{"compound": "Sr3Fe2O5", "space_group": "Immm", "method": "GGA-PBEsol", "unit-cell edge length a [Å]": 3.547, "lattice parameter b [Å]": 3.785, "unit-cell edge length c [Å]": 20.02, "ρ [g/cm^3]": 5.616, "mean distance to the closest neighbouring atom [Å]": 2.088, "min. Fe–1NN distance [Å]": 1.888, "measured": "a = 3.517, b = 3.954, c = 20.917 Å (synchrotron powder X-ray diffraction, on the paper's own axes)"}